First-principles data

Task: estimate the optB88-vdW result for InGaSeTe [P3m1] (-1% biaxial strain in the (0001) plane) (remark: doubtful: the gap is so narrow that the bands may be crossed or inverted).
Answer: computed smallest direct gap 0.173 eV

Task: estimate the rVV10 result for Mo1 S1 Te1 [Cm] (uniaxial strain ε = +3% along [010]).
Answer: computed smallest direct gap 0.938 eV

Q: What does DFT-r2SCAN give for LiMgRhH6 [F-43m]?
A: The computed smallest direct gap is 3.966 eV.

Q: What does DFT-HSE06 give for Sr4S2BrCl3 [Cm]?
A: The computed smallest direct gap is 4.869 eV.

Q: What does DFT-HSE06 give for CsAcF4 (cesium actinium fluoride) [P4/mmm] (uniaxial ε_[001] = +3%, ε_⊥ = 0)?
A: The computed smallest direct gap is 8.039 eV.

Q: What does DFT (LDA) give for MgCd5Te6 (magnesium cadmium telluride) [C222] (+1.5% [010]/[001] shear strain)?
A: The computed smallest direct gap is 0.659 eV.

Q: What does HSE06+D3 give for Br1 C2 N1 O1 [P-1] (at p = 1.5 GPa)?
A: The computed smallest direct gap is 4.145 eV.

Task: estimate the DFT-PBEsol result for As1 Mg4 P2 Rb1 [P4/mmm] (uniaxial strain ε = +2.4% along [100]).
Answer: computed smallest direct gap 1.269 eV

Q: What does DFT (LDA) give for B4 ZnO (biaxially strained by -1.2% in the (10-10) plane)?
A: The computed smallest direct gap is 0.731 eV.
In the lab, unstrained ZnO (wurtzite, P63mc) shows a band gap of 3.37 eV.

Task: estimate the DD-r2SCANH result for B2 K1 O6 Ta1 [R-3].
Answer: computed smallest direct gap 6.888 eV

Task: estimate the r2SCAN50 result for chalcopyrite BeSiP2.
Answer: computed smallest direct gap 3.953 eV

Q: What does B1WC give for 2H-SiC [P6_3mc] (uniaxial strain ε = -1.6% along [1-100])?
A: The computed smallest direct gap is 5.056 eV.
When unstrained SiC (3C, F-43m) is measured, the smallest direct gap is 6.0 eV (298 K).

Q: What does DFT (LDA) give for Al1 Ge1 P1 [P3m1] (in the AlSiP lattice)?
A: The computed smallest direct gap is 1.117 eV.

Q: What does MS0 give for Al3 As5 B2 [R3m] (biaxially strained by -2.4% in the (10-10) plane)?
A: The computed smallest direct gap is 0.840 eV.

Q: What does GW (G₀W₀@PBEsol) give for InGa2AlAs4 (indium gallium aluminum arsenide) [Pmm2] (in the InGa2AlP4 lattice)?
A: The computed smallest direct gap is 1.769 eV.

Task: estimate the DFT-HSE06 result for As1 Ga2 In2 P3 [Cmm2] (in the In2Ga2P3Sb lattice).
Answer: computed smallest direct gap 1.069 eV

Task: estimate the MN15 result for chalcopyrite MgSiP2 [I-42d].
Answer: computed smallest direct gap 3.177 eV
Measurements on it find a band gap of 2.34 eV (chalcopyrite, UV-vis-NIR transmittance).

Q: What does DFT-HSE06 give for Cs2SeCl4Br2 [I4/mmm]?
A: The computed smallest direct gap is 3.212 eV.

Task: estimate the DFT-HSE06 result for vacancy-ordered double perovskite Rb2SnCl6 [Fm-3m] (+2% uniaxial strain along [001], other dimensions held).
Answer: computed smallest direct gap 3.875 eV
Experimentally, unstrained Rb2SnCl6 (Fm-3m) has an optical gap of 4.42 eV (powder, diffuse reflectance).

Q: What does DFT (LDA) give for Li1 N1 O1 Sn1 [R3m] (in the LiGeNO lattice)?
A: The computed smallest direct gap is 1.519 eV.

Q: What does TM give for As1 Cu1 Ga2 S2 [I-4m2] (uniaxial strain ε = -2% along [100])?
A: The computed smallest direct gap is 0.191 eV.

Task: estimate the HSE06+D3(BJ) result for epsilon-InSe (at p = 6 GPa).
Answer: computed smallest direct gap 1.448 eV
Measurements on InSe (P-6m2) at ambient pressure find a band gap of 1.31 eV (4 K, near-band-edge photoluminescence peak).

Task: estimate the DSH result for Ca1 O1 S1 Zn1 [P6_3mc].
Answer: computed smallest direct gap 4.801 eV
Experiment gives it a band gap of 3.7 eV (experimental value quoted from Sambrook et al. 2007).

Task: estimate the DFT-HSE06 result for h-BN [P6_3/mmc] (initial structure: P63/mmc).
Answer: computed smallest direct gap 5.955 eV
Experimentally, BN (hexagonal (layered), P63/mmc) has a smallest direct gap of 6.42 eV (film, 300 K, photocurrent excitation spectroscopy).